Calculated properties

Measurements on unstrained Ag2O (Pn-3m) find a volume of 17.50 Å³/atom (diffraction).
Task: estimate the PBE+D3(BJ) result for cubic Ag2O (Pn-3m, cubic) (biaxial ε_∥ = -2.4%, (001) plane).
Answer: atomic volume 17.9 Å^3/atom

Q: What does rev-vdW-DF2 give for NbSi6C5Ge2 (R3m, rhombohedral)?
A: The formation energy is 0.13 eV per atom.

Task: estimate the vdW-DF-cx result for MgGeAs2 (Pna21, orthorhombic).
Answer: conduction-band effective mass 0.06 m₀

Task: estimate the r2SCAN meta-GGA result for Rh3Ge2Se2 (R-3m, rhombohedral).
Answer: formation energy -0.25 eV per atom

Task: estimate the DFT (PBE) result for InCr2LiF8 (I422, tetragonal) (biaxial ε_∥ = +2.4%, (001) plane).
Answer: atomic volume 12.6 Å^3/atom

Q: What does DFT (PBE) give for ordered Cd0.5Zn0.5Se0.5Te0.5 (P3m1, trigonal) (-4.5% uniaxial deformation along [1-100], cell otherwise fixed)?
A: The E_strain is 14.09 meV atom⁻¹ and the uniaxial tensile stress (negative in compression) is -3.358 GPa.

Q: What does DFT-LDA give for SnOS (P213, cubic) (remark: without LO-TO splitting)?
A: The top zone-centre optical mode is 529 cm⁻¹.

Q: What does DFT (PBE) give for a sheet of ordered Cd0.5Zn0.5Cl2 (+3% equibiaxial in-plane strain)?
A: The average nearest-neighbour interatomic distance is 2.534 Å, the vertical distance between the top and bottom atoms is 2.875 Å, the distance from cadmium to the closest atom in its first coordination shell is 2.661 Å and the longest center-to-vertex distance in the Cd coordination polyhedron is 2.760 Å.